| formula | space group | case | theory | remark | result | experiment |
|---|---|---|---|---|---|---|
| Sr2PdAu3Ge4 (strontium palladium gold germanide) | Ibam, #72 | Ibam atomic arrangement with 50% mixed pairs | PET-OMat-S (machine-learned potential) | - | average volume per atom 22 Å³ per atom | - |
| WIrO6 | P4/mmm | - | r²SCAN | doubtful: it includes the strain energy of another functional's geometry | E_f -1.4 eV/atom | - |
| intermetallic SrIn2 | P6_3/mmc, #194 | uniaxial [1-100] strain of +2% | PW91 | - | density of electronic states g(E) within roughly 0.2 eV on either side of the Fermi level 0.180 states/eV per atom | - |
| Ag2 H6 O10 S1 Se1 | P1, #1 | fixed Na2H6SeSO10 cell | PBEsol | - | static dielectric constant 7 | - |
| Nb5Mn5Si6 | P31m | at 4 GPa | PBE | - | volumetric strain -2.428 % | - |
| intermetallic MgLi2Sn | Fm-3m, #225 | - | SevenNet-l3i5 (machine-learned potential) | - | E_f -0.3 eV/atom | - |
| layered alpha-LiAlO2 | - | - | PBEsol+D3(BJ) | - | calculated lowest direct bandgap 6.599 eV | - |
| Be4 Cd1 S1 Se4 | Imm2, #44 | - | PBEsol | - | E_f -0.7 eV/atom | - |
| face-centered cubic Ru | - | - | WC | - | density of electronic states g(E) within roughly 0.4 eV on either side of the Fermi level 1.109 states/eV per atom | - |
| Sc4In3AlN8 (scandium indium aluminum nitride) | Pm, #6 | - | r²SCAN | - | harmonic mean of the directional hole effective masses 0.500 m_0 | - |
| CdZnTe2 | P-4m2 | -2.4% biaxial strain in the (110) plane | PBE0@PBE | - | calculated lowest direct bandgap 2.389 eV | - |
| CaAuGe (calcium gold germanide) | P-62m, #189 | - | PBEsol | - | average volume per atom 20 Å³ per atom | CaAuGe (Pnma): volume 20.76 Å³/atom (diffraction) |
| Mo2 S1 Se3 | P-3m1, #164 | (0001) plane strained biaxially by -0.75% | LDA | - | harmonic mean of the directional hole effective masses 0.941 m_0; strain energy per atom 1.694 meV atom⁻¹; mean in-plane normal stress in the tension-positive convention -1.917 GPa | - |
| WMoTe4 (tungsten molybdenum telluride) | P2_1/m, #11 | uniaxial [010] strain of -2.4% | r²SCAN+D3(BJ) | - | density of electronic states g(E) within roughly 0.4 eV on either side of the Fermi level 0.264 states/eV per atom; strain energy per atom 4.234 meV atom⁻¹; uniaxial tensile stress (negative in compression) -2.212 GPa | - |
| TaWMo2S8 (tantalum tungsten molybdenum sulfide) | Pmm2, #25 | - | LDA | doubtful: it includes the strain energy of another functional's geometry | E_f -1.1 eV/atom | - |
| VCrCl6 (vanadium chromium chloride) | - | isolated sheet | PBEsol | - | E_vac − EF 5.8 eV | - |